Task: estimate the OFR2 result for AgPtCuAl in Pmmm.
Answer: formation energy -0.4 eV per atom

Task: estimate the AM05 result for InAl3As3N in No. 6.
Answer: density of states within about 0.2 eV of the Fermi level 0.092 states/eV per atom

Task: estimate the DFT (PBEsol) result for HfSiGe2O8 in No. 47.
Answer: bulk modulus 231 GPa

Q: What does r2SCAN+D3(BJ) give for TaNbO2Br4I2 in Cm (+1.6% uniaxial strain along [001], other dimensions held)?
A: The energy relative to the unstrained cell is 0.494 meV/atom and the uniaxial stress, positive in tension is 0.333 GPa.

Q: What does HSEsol give for Ti4CP2N in P-3m1?
A: The density of states within about 0.2 eV of the Fermi level is 0.342 states/eV per atom.

Task: estimate the DFT (PBEsol) result for Mg3BeN2O in No. 123 (remark: without LO-TO splitting).
Answer: highest zone-center phonon frequency 1280 cm⁻¹

Task: estimate the DFT (PBEsol) result for Mg2La2CuAgP4 in No. 8.
Answer: volume 21 Å³ per atom

Q: What does r2SCAN+rVV10 give for HfTiMoPd in No. 216 (in the unit cell of HfTiMoCu)?
A: The density of states within about 0.2 eV of the Fermi level is 0.389 states/eV per atom and the mean Fermi velocity is 4.122 10⁵ m/s.

Q: What does Stillinger-Weber (force field) give for ordered Cd0.2Hg0.4Zn0.4Te in No. 119?
A: The lowest optical phonon at the zone centre (negative if imaginary) is 32.59 cm⁻¹.

Task: estimate the PET-OMAD-S (machine-learned potential) result for BaAl2O4 in P6322 (+3.6% shear strain between [1-100] and [0001]).
Answer: energy relative to the unstrained cell 1.129 meV/atom and shear stress 0.819 GPa

Task: estimate the r2SCAN+SOC result for Er3InO in No. 221.
Answer: net magnetic moment 1.5 μB per atom

Q: What does r2SCAN+rVV10 give for LiZnAs in No. 166?
A: The mean electron effective mass is 0.11 electron masses.

As measured, unstrained TeO3 (VF3-type rhombohedral (phase I, beta-TeO3), R-3c) has a band gap of 3.25 eV (powder).
Task: estimate the hybrid DFT (HSE06) result for TeO3 in No. 167 (uniaxial [0001] strain of +3%, laterally clamped).
Answer: computed band gap 2.5 eV

In experiments on BaMg2Sb2 (P-3m1), the volume is 31.92 Å³/atom (diffraction).
Q: What does vdW-DF2 give for BaMg2Sb2 in I4/mmm?
A: The volume is 33 Å³ per atom.

Task: estimate the DFT (r2SCAN) result for LuBrI2 in P21/m.
Answer: mean distance from the Lu site to its 9 nearest neighbours 3.192 Å

Q: What does DFT (r2SCAN) give for Zn3CdO2S2 in C2 (+2% biaxial strain in the (001) plane)?
A: The longest distance from Cd to its first shell of neighbours is 2.516 Å and the strain normal to the (001) plane is -2.400 %.

Q: What does hybrid DFT (HSE06) give for W2Ta2C3 in C2/m?
A: The bulk modulus is 330 GPa.

Task: estimate the DFT (r2SCAN) result for CdSnTe2 in No. 166.
Answer: volume 30 Å³ per atom

Q: What does DFT (r2SCAN) give for NbW in P4/nmm?
A: The bulk modulus is 239 GPa.

Q: What does DFT (PBEsol) give for ordered In0.25Ga0.75P0.25Sb0.75 in No. 25?
A: The highest zone-centre vibration of the computed cell is 323.2 cm⁻¹.

Q: What does MACE-MPA-0+D3(BJ) (machine-learned potential) give for Sc2Si4O11 in No. 2 (remark: without LO-TO splitting)?
A: The highest zone-center phonon frequency is 1024 cm⁻¹.

Task: estimate the DFT (r2SCAN) result for BeCd3Te4 in No. 156 (remark: without LO-TO splitting).
Answer: highest zone-center phonon frequency 452 cm⁻¹

Task: estimate the N12 result for Pb3ZnS2Te2 in No. 160 (remark: doubtful: it includes the strain energy of another functional's geometry).
Answer: formation energy -0.3 eV per atom

Q: What does r2SCANh give for ZnGa2SnN4 in No. 25?
A: The computed band gap is 0.9 eV.